rVV10 gives HfPtS<sub>4</sub> (P-3m1) (ε<sub>biax</sub> = +1% in the (0001) plane) a volume of 21.3 A^3/atom.

spline MEAM (force field) gives bct elemental silicon (I4/mmm) (uniaxial strain ∥ [001]: -0.75%) a volume of 20.7 A^3/atom. Experimentally, unstrained Si (Fd-3m) has a volume of 20.02 Å³/atom (298 K, diffraction).

PBEsol gives Ag<sub>2</sub>Ti (P6/mmm) a volume of 16.4 A^3/atom.

PBEsol gives FeMn<sub>3</sub> (Pm-3m) a volume of 10.2 A^3/atom.

MACE-MPA-0+D3(BJ) (machine-learned potential) gives La<sub>2</sub>NaO<sub>3</sub>S<sub>3</sub>Ta (Pc) a volume of 18.9 A^3/atom.

rev-vdW-DF2 gives rocksalt scandium monosulphide (uniaxial strain ∥ [001]: -2.25%) a volume of 17.1 A^3/atom. In experiments on unstrained ScS (Fm-3m), the volume is 17.23 Å³/atom (diffraction).

AM05 predicts that Bi<sub>2</sub>KNaSn<sub>2</sub> (P4mm) has a volume of 37.0 A^3/atom.

r2SCAN gives tantalum monoarsenide (I4<sub>1</sub>md) (uniaxial strain ∥ [001]: +0.5%) a volume of 17.4 A^3/atom.

HSE06 gives ordered Ge<sub>0.625</sub>Si<sub>0.375</sub> (R3m) (uniaxial strain ∥ [11-20]: +2.4%) a volume of 22.1 A^3/atom.

r2SCAN gives CuGeZr (P4/nmm) a volume of 16.3 A^3/atom.

PBEsol predicts that CGe<sub>3</sub>SiSn<sub>3</sub> (Amm2) has a volume of 23.5 A^3/atom.

r2SCAN gives ScSrTe<sub>4</sub>Y (P2/m) (ε<sub>biax</sub> = +1.6% in the (001) plane) a volume of 36.8 A^3/atom.

GFN1-xTB (tight binding) gives Ga4NP3 (R3m) a volume of 20.3 A^3/atom.

HSE06 gives AuFe<sub>4</sub>Zr (F-43m) a volume of 14.8 A^3/atom.

BLYP gives RhScZn<sub>4</sub> (F-43m) (uniaxial strain ∥ [001]: -1.2%) a volume of 15.1 A^3/atom.

PET-OMat-S+D3(BJ) (machine-learned potential) gives HfZrS4 (P-3m1) (2 + 2 superlattice) a volume of 21.7 A^3/atom.